Simulation summary

PbBi2Te4 (space group I-4m2), at 3 GPa; optB88-vdW; V/N 35 Å³/atom
sudburyite (palladium monoantimonide), at 1 GPa; DFT-PBEsol; V/N 20 Å³/atom; vs lab value: PdSb (P63/mmc) at ambient pressure: volume 20.10 Å³/atom (diffraction)